Simulation summary

ZnGa2SnP4 (I-42m) (temperature: 300, grain: 20) was studied in Boltzmann equation in r²SCAN, where its orientation-averaged phonon thermal conductivity at room temperature from r²SCAN Boltzmann transport calculations equals 50.21 W/(m·K), its r2SCAN BTE phonon thermal conductivity κ_ph in the direction of poorest heat conduction at room temperature equals 48.78 W/(m·K), its ratio of κ_L in the most conductive direction to that in the least conductive at room temperature (Boltzmann transport, r²SCAN) equals 1.04, its average relative linewidth ⟨Γ/ω⟩ at room temperature from the r2SCAN phonon Boltzmann equation equals 0.42 %, its r2SCAN BTE coherent share of κ_lat at room temperature equals 0.15 % and its r²SCAN κ_l,avg at room temperature and grain size d = 20 nm equals 4.77 W/(m·K).
Within Boltzmann equation in r²SCAN, SiS2 (I-42d) (temperature: 300) is found to have an orientation-averaged phonon thermal conductivity at room temperature from r²SCAN Boltzmann transport calculations of 3.75 W/(m·K), a κ_lat along the lowest-conductivity axis (T = 300 K, r²SCAN) of 2.23 W/(m·K), a κ_L,max/κ_L,min (r2SCAN, 300 K) of 3.1, a r2SCAN average phonon linewidth-to-frequency ratio at room temperature of 1.0 % and a r2SCAN BTE coherent share of κ_lat at room temperature of 5.61 %.
Sr3BiN (P63/mmc) (temperature: 300) was studied in Boltzmann equation in r²SCAN+rVV10, where its orientation-averaged phonon thermal conductivity at room temperature from r²SCAN Boltzmann transport calculations equals 1.50 W/(m·K), its r2SCAN BTE phonon thermal conductivity κ_ph in the direction of poorest heat conduction at room temperature equals 1.45 W/(m·K), its ratio of κ_L in the most conductive direction to that in the least conductive at room temperature (Boltzmann transport, r²SCAN) equals 1.11, its average relative linewidth ⟨Γ/ω⟩ at room temperature from the r2SCAN phonon Boltzmann equation equals 2.66 % and its r2SCAN BTE coherent share of κ_lat at room temperature equals 13.82 %.
Within Boltzmann equation in r²SCAN+rVV10, Mg3HgTe4 (P-43m) (temperature: 300) is found to have an orientation-averaged phonon thermal conductivity at room temperature from r²SCAN Boltzmann transport calculations of 2.23 W/(m·K), a r2SCAN BTE phonon thermal conductivity κ_ph in the direction of poorest heat conduction at room temperature of 2.23 W/(m·K), a ratio of κ_L in the most conductive direction to that in the least conductive at room temperature (Boltzmann transport, r²SCAN) of 1.00, a mode-averaged phonon linewidth normalized by frequency at room temperature in r2SCAN with van der Waals corrections of 1.9 % and a r2SCAN BTE coherent share of κ_lat at room temperature of 3.88 %.
Within Boltzmann equation in r²SCAN, K2LiVO4 (P21/c) (temperature: 300) is found to have an orientation-averaged phonon thermal conductivity at room temperature from r²SCAN Boltzmann transport calculations of 0.79 W/(m·K), a r2SCAN BTE phonon thermal conductivity κ_ph in the direction of poorest heat conduction at room temperature of 0.61 W/(m·K), a ratio of κ_L in the most conductive direction to that in the least conductive at room temperature (Boltzmann transport, r²SCAN) of 1.42, an average relative linewidth ⟨Γ/ω⟩ at room temperature from the r2SCAN phonon Boltzmann equation of 7.60 % and a r2SCAN BTE coherent share of κ_lat at room temperature of 53.00 %.
Al3Si9O3N13 (P63/m) (temperature: 300, grain: 20) was studied in Boltzmann equation in r²SCAN, where its orientation-averaged phonon thermal conductivity at room temperature from r²SCAN Boltzmann transport calculations equals 67.33 W/(m·K), its r2SCAN BTE phonon thermal conductivity κ_ph in the direction of poorest heat conduction at room temperature equals 32.06 W/(m·K), its ratio of κ_L in the most conductive direction to that in the least conductive at room temperature (Boltzmann transport, r²SCAN) equals 4.30, its average relative linewidth ⟨Γ/ω⟩ at room temperature from the r2SCAN phonon Boltzmann equation equals 0.27 %, its r2SCAN BTE coherent share of κ_lat at room temperature equals 3.02 % and its r²SCAN κ_l,avg at room temperature and grain size d = 20 nm equals 15.5 W/(m·K).
TlLa2VMo2O12 (C2/c) (temperature: 300) was studied in Boltzmann equation in r²SCAN, where its orientation-averaged phonon thermal conductivity at room temperature from r²SCAN Boltzmann transport calculations equals 1.15 W/(m·K), its r2SCAN BTE phonon thermal conductivity κ_ph in the direction of poorest heat conduction at room temperature equals 1.03 W/(m·K), its ratio of κ_L in the most conductive direction to that in the least conductive at room temperature (Boltzmann transport, r²SCAN) equals 1.25, its r2SCAN average phonon linewidth-to-frequency ratio at room temperature equals 3.4 % and its r2SCAN BTE coherent share of κ_lat at room temperature equals 38.94 %.
Within Boltzmann equation in r²SCAN, thortveitite-type Sc2Si2O7 (temperature: 300) is found to have an orientation-averaged phonon thermal conductivity at room temperature from r²SCAN Boltzmann transport calculations of 10.00 W/(m·K), a κ_lat along the lowest-conductivity axis (T = 300 K, r²SCAN) of 9.10 W/(m·K), a ratio of κ_L in the most conductive direction to that in the least conductive at room temperature (Boltzmann transport, r²SCAN) of 1.20, an average relative linewidth ⟨Γ/ω⟩ at room temperature from the r2SCAN phonon Boltzmann equation of 1.76 % and a r2SCAN BTE coherent share of κ_lat at room temperature of 4.12 %. Experimentally, it has a thermal conductivity of 9.3 W/(m K) (polycrystal, 295 K, steady-state thermoreflectance).
Within Boltzmann equation in r²SCAN, LiAl2F7 (C2/c) (temperature: 300, grain: 20) is found to have an orientation-averaged phonon thermal conductivity at room temperature from r²SCAN Boltzmann transport calculations of 3.91 W/(m·K), a r2SCAN BTE phonon thermal conductivity κ_ph in the direction of poorest heat conduction at room temperature of 1.70 W/(m·K), a ratio of κ_L in the most conductive direction to that in the least conductive at room temperature (Boltzmann transport, r²SCAN) of 3.59, an average relative linewidth ⟨Γ/ω⟩ at room temperature from the r2SCAN phonon Boltzmann equation of 5.90 %, a r2SCAN BTE coherent share of κ_lat at room temperature of 21.67 % and a r²SCAN κ_l,avg at room temperature and grain size d = 20 nm of 3 W/(m·K).
Within Boltzmann equation in r²SCAN+rVV10, BaBe2As2 (I4/mmm) (temperature: 300) is found to have an orientation-averaged phonon thermal conductivity at room temperature from r²SCAN Boltzmann transport calculations of 5.94 W/(m·K), a smallest principal value of the lattice thermal conductivity tensor at room temperature from r²SCAN with van der Waals interactions of 3.94 W/(m·K), a lattice thermal conductivity anisotropy κ_max/κ_min at room temperature (dispersion-corrected r2SCAN) of 1.8, a mode-averaged phonon linewidth normalized by frequency at room temperature in r2SCAN with van der Waals corrections of 1.6 % and a r2SCAN BTE coherent share of κ_lat at room temperature of 2.21 %.
Within Boltzmann equation in r²SCAN+rVV10, Bi4CuRh4SnIr3Te3Se8 (R3) (temperature: 300) is found to have an orientation-averaged phonon thermal conductivity at room temperature from r²SCAN Boltzmann transport calculations of 2.43 W/(m·K), a r2SCAN BTE phonon thermal conductivity κ_ph in the direction of poorest heat conduction at room temperature of 2.24 W/(m·K), a ratio of κ_L in the most conductive direction to that in the least conductive at room temperature (Boltzmann transport, r²SCAN) of 1.26, an average relative linewidth ⟨Γ/ω⟩ at room temperature from the r2SCAN phonon Boltzmann equation of 1.65 % and a r2SCAN BTE coherent share of κ_lat at room temperature of 7.90 %.
Within Boltzmann equation in r²SCAN, 3R-CuAlO2 (temperature: 300) is found to have an orientation-averaged phonon thermal conductivity at room temperature from r²SCAN Boltzmann transport calculations of 62.10 W/(m·K), an average relative linewidth ⟨Γ/ω⟩ at room temperature from the r2SCAN phonon Boltzmann equation of 1.83 % and a r2SCAN BTE coherent share of κ_lat at room temperature of 0.25 %. In the lab, CuAlO2 (R-3m) shows a thermal conductivity of 3.5 W/(m K) (delafossite, 298 K, bulk material).
Within Boltzmann equation in r²SCAN+rVV10, In3GaS4 (Pm) (temperature: 300) is found to have an orientation-averaged phonon thermal conductivity at room temperature from r²SCAN Boltzmann transport calculations of 5.37 W/(m·K), a smallest principal value of the lattice thermal conductivity tensor at room temperature from r²SCAN with van der Waals interactions of 3.08 W/(m·K), a lattice thermal conductivity anisotropy κ_max/κ_min at room temperature (dispersion-corrected r2SCAN) of 2.4, a mode-averaged phonon linewidth normalized by frequency at room temperature in r2SCAN with van der Waals corrections of 1.6 % and a r2SCAN BTE coherent share of κ_lat at room temperature of 2.00 %.
AgCuInGaTe4 (I-4) (temperature: 300) was studied in Boltzmann equation in r²SCAN+rVV10, where its orientation-averaged phonon thermal conductivity at room temperature from r²SCAN Boltzmann transport calculations equals 3.46 W/(m·K), its r2SCAN BTE phonon thermal conductivity κ_ph in the direction of poorest heat conduction at room temperature equals 3.22 W/(m·K), its ratio of κ_L in the most conductive direction to that in the least conductive at room temperature (Boltzmann transport, r²SCAN) equals 1.11, its average relative linewidth ⟨Γ/ω⟩ at room temperature from the r2SCAN phonon Boltzmann equation equals 2.00 % and its r2SCAN BTE coherent share of κ_lat at room temperature equals 2.00 %.
Within Boltzmann equation in r²SCAN+rVV10, AlSiCN (P3m1) (temperature: 300, grain: 20) is found to have an orientation-averaged phonon thermal conductivity at room temperature from r²SCAN Boltzmann transport calculations of 296.59 W/(m·K), a r2SCAN BTE phonon thermal conductivity κ_ph in the direction of poorest heat conduction at room temperature of 231.67 W/(m·K), a ratio of κ_L in the most conductive direction to that in the least conductive at room temperature (Boltzmann transport, r²SCAN) of 1.42, an average relative linewidth ⟨Γ/ω⟩ at room temperature from the r2SCAN phonon Boltzmann equation of 0.18 %, a r2SCAN BTE coherent share of κ_lat at room temperature of 0.02 % and an average lattice thermal conductivity at room temperature for a grain size of 20 nm (r2SCAN+rVV10) of 30.0 W/(m·K).
Within Boltzmann equation in r²SCAN+rVV10, CuBeAuSnTe4 (I-4) (temperature: 300) (remark: without scattering by electrons) is found to have an orientation-averaged phonon thermal conductivity at room temperature from r²SCAN Boltzmann transport calculations of 1.63 W/(m·K), a r2SCAN BTE phonon thermal conductivity κ_ph in the direction of poorest heat conduction at room temperature of 1.41 W/(m·K) and a ratio of κ_L in the most conductive direction to that in the least conductive at room temperature (Boltzmann transport, r²SCAN) of 1.24.